Formula & Symmetry & System & experiment & Theory & Calculated band-gap energy [eV] \\
\hline
SnGe$_{2}$SiS$_{8}$ & P-4 & same cell size and shape as SnGe$_{2}$SiSe$_{8}$ & - & HSE & 3.40 \\
BaPt3Cu2 & P6/mmm & +1.2% uniaxial strain along [0001] & - & HSE & 0.00 \\
C$_{10}$H$_{20}$N$_{6}$NiO$_{8}$S$_{2}$ & P-1 & at 0.5 GPa & - & DSH & 7.04 \\
BiOF (bismuth oxide fluoride) & R-3m & - & BiOF (matlockite (PbFCl) type, P4/nmm): band gap 3.6 eV & optB88-vdW & 3.13 \\
Cu$_{2}$CdGeS$_{4}$ (copper cadmium germanium sulfide) & Aem2 & - & Cu2CdGeS4 (Pmn21): band gap 2.04 eV (powder, external quantum efficiency edge) & HSE & 1.46 \\
CdZn3O4 & P-4m2 & -1.5% biaxial strain in the (001) plane & CdZn3O4 (alloy, P63mc): band gap 2.46 eV (film, near-band-edge luminescence) & HSE & 1.79 \\
C$_{14}$H$_{26}$PdO$_{6}$ & P-1 & - & - & r2SCAN+rVV10 & 2.81 \\
HfZrTiVS$_{8}$ & P2/m & same cell size and shape as HfZrTiSnS$_{8}$ & - & rev-vdW-DF2 & 0.00 \\
Zr2Rh & I4/mmm & - & Zr2Rh (CuAl2 type): band gap 0 eV (a metal, no gap) & WC & 0.00 \\
C$_{2}$H$_{9}$N$_{4}$O$_{4}$As & Cc & - & - & r2SCAN+D3(BJ)-ATM & 5.42 \\
LiCdBN$_{2}$ & I-4m2 & - & - & HSEsol & 2.50 \\
Ir5NiCu4 & P3m1 & - & - & HSEsol & 0.00 \\
InNiGaF$_{6}$ & P312 & - & - & HSE & 4.62 \\
H$_{4}$CdO$_{2}$F$_{2}$ & C2/m & same cell size and shape as H$_{4}$NiO$_{2}$F$_{2}$ & - & HSE & 5.83 \\
Co$_{2}$Al & P6$_{3}$/mmc & - & - & r²SCAN & 0.00 \\
LuNiPb & P6$_{3}$mc & at 4 GPa & - & GGA-PBEsol & 0.00 \\